| Crystal | Symmetry | Case | Theory | Remark | Result | experimental value |
|---|---|---|---|---|---|---|
| rock-salt yttrium monoselenide | Fm-3m, #225 | at 0.5 GPa | DFT-PBEsol | - | D(E) averaged from about 0.2 eV below to about 0.2 eV above E_F 0.491 states/eV per atom; average Fermi velocity 8.552 10⁵ m/s; melting point 2330 K | YSe (Fm-3m) at ambient pressure: melting point = 2390 K (polycrystal, visual polythermal analysis) |
| VTiSr2Te6 | P-3m1, #164 | - | MACE-MPA-0 (machine-learned potential) | - | min. optical phonon freq. at Γ (imag. as negative) -46.06 cm⁻¹ | - |
| AlPbLiP2 | Pmmm, #47 | - | PET-OMAD-S (machine-learned potential) | doubtful: it relaxed to a cell whose proportions differ from the given one's by over 8% | formation energy from the elements -0.02 eV per atom | - |
| MoReS2Se2 | P3m1 | at 4.5 GPa | PBE+D3(BJ) | - | D(E) averaged from about 0.2 eV below to about 0.2 eV above E_F 0.412 states/eV per atom | - |
| Mo3W | P2/m, #10 | - | PET-MAD-S 1.6 (machine-learned potential) | - | polycrystalline shear modulus in the Voigt-Reuss-Hill approximation 104.2 GPa; aggregate Young's modulus Y (VRH) 264.1 GPa | - |
| V7Ta3Ge6 | P-62m, #189 | - | SevenNet-0 (machine-learned potential) | - | min. optical phonon freq. at Γ (imag. as negative) 63.31 cm⁻¹ | - |
| double perovskite caesium silver antimony chloride | - | -1% uniaxial strain along [001] | PBE0@PBE | - | theoretical energy band gap 3.00 eV | - |
| GaAgCa2 | Amm2, #38 | - | PET-MAD-S 1.6 (machine-learned potential) | - | mean atomic volume 26.9 A^3/atom | - |